Simulation summary

Experiment gives CuH4Cl2O2 (Pmna) a volume of 12.48 Å³/atom (diffraction).
Task: estimate the r²SCAN+rVV10 result for CuCl2·2H2O (C2/m).
Answer: volume 11.9 Å³/atom

Q: What does HSE06 give for Ag3TaTe4 (P-43m, cubic)?
A: The volume is 34.5 Å³/atom.

In the lab, Fe2TeO6 (P42/mnm) shows a volume of 10.69 Å³/atom (diffraction).
Task: estimate the r²SCAN+rVV10 result for Fe2TeO6 (iron tellurate) (P2_1, monoclinic).
Answer: volume 10.6 Å³/atom

Task: estimate the r2SCAN result for Ce2In4GaBi (I4/mmm, tetragonal).
Answer: volume 26.1 Å³/atom

Task: estimate the r²SCAN+rVV10 result for Zr4Se9S3 (Pm).
Answer: volume 23.1 Å³/atom

Task: estimate the r2SCAN result for MgTiCu2 (P4/mmm, tetragonal).
Answer: volume 14.9 Å³/atom

Task: estimate the r2SCAN result for Co2OsSi (F-43m, cubic).
Answer: volume 11.8 Å³/atom

Q: What does r²SCAN+rVV10 give for CoMnS2 (P3m1, trigonal)?
A: The volume is 19.3 Å³/atom.

Task: estimate the r2SCAN result for HfVO4 (Imma, orthorhombic).
Answer: volume 11.9 Å³/atom

Q: What does r²SCAN+U give for Fe3IrF12 (R-3c, rhombohedral)?
A: The volume is 12.4 Å³/atom.

Task: estimate the r²SCAN+U result for Ba2LuFe3O8 (P4/mmm, tetragonal).
Answer: volume 12.9 Å³/atom

Task: estimate the r2SCAN result for CaThOs4P4 (P4/mmm, tetragonal).
Answer: volume 16.6 Å³/atom

Task: estimate the r²SCAN+rVV10 result for SrHg2F6 (P-62m).
Answer: volume 13.2 Å³/atom

Task: estimate the r2SCAN result for Li2Cr2Si2O11 (R3, rhombohedral).
Answer: volume 14.3 Å³/atom

Q: What does r2SCAN give for LiAu2Sn (P6_3/mmc, hexagonal)?
A: The volume is 19.0 Å³/atom.

Task: estimate the r2SCAN result for Sc4NiPt (I422, tetragonal).
Answer: volume 19.8 Å³/atom